DFT results

compound; space group; system; expt.; theory; remark; result
KBiS2 (potassium bismuth disulfide); R3m; at p = 3 GPa; KBiS2 (alloy, Fm-3m) at ambient pressure: band gap = 1.23 eV (diffuse reflectance); DD-RSH-CAM; -; calculated smallest direct gap 2.645 eV
ordered GeS0.4Se0.6; I4/mmm; -; -; MACE-MPA-0 (machine-learned potential); -; energy of formation -0.21 eV/atom
MnAl2S2Se2; P1; -; -; LDA+U; -; calculated band gap 2.28 eV
Fr2RhF5; P4/mmm; -; -; DFT (PBEsol); -; net moment 0.02 μB/atom
PtPbF6; R-3; -; -; RPA@r2SCAN; -; energy of formation -1.79 eV/atom
RbKAuAs; P2_1/m; (010) in-plane biaxial strain of -2.25%; -; DFT (r2SCAN); -; lowest optical phonon at the zone centre (negative if imaginary) 37.88 cm⁻¹
LiCa2AsO; P4/mmm; -; -; DFT (PBEsol); -; energy of formation -1.83 eV/atom
CdHgZn2S4; P3m1; -; -; B3LYP; -; calculated band gap 2.00 eV
NiPtF6; R-3; -0.75% biaxial strain in the (10-10) plane; unstrained NiPtF6 (LiSbF6 type, R-3): saturation moment per atom = 0.136 μB (4.2 K, magnetization vs 1/H); r2SCAN+rVV10; -; net moment 0.25 μB/atom
SnGe; Imm2; +3.38% shear strain between [010] and [100]; -; GFN1-xTB (tight binding); without LO-TO splitting; top optical phonon 254 cm-1
BaCa2MgSi2O8; P-3; -; -; CAM-B3LYP; -; calculated smallest direct gap 10.36 eV
Ca4As2ClI; R-3m; -; -; PET-OMat-S (machine-learned potential); without LO-TO splitting; top optical phonon 231 cm-1
BaMgIn3; I-4m2; -; -; M06-SX; -; calculated band gap 0.00 eV
Tl2MnSnS4; I-42m; -; -; r2SCAN+rVV10; -; net moment 0.00 μB/atom
AgZn3InSe5; P1; lattice fixed to that of AgZn3InS5; -; hybrid DFT (HSE06); doubtful: a control may not isolate what it is meant to, or may not be quite as described; calculated smallest direct gap 2.216 eV
SbRh3; Pm-3m; (001) in-plane biaxial strain of +1.2%; -; DFT (LDA); without LO-TO splitting; top optical phonon 235 cm-1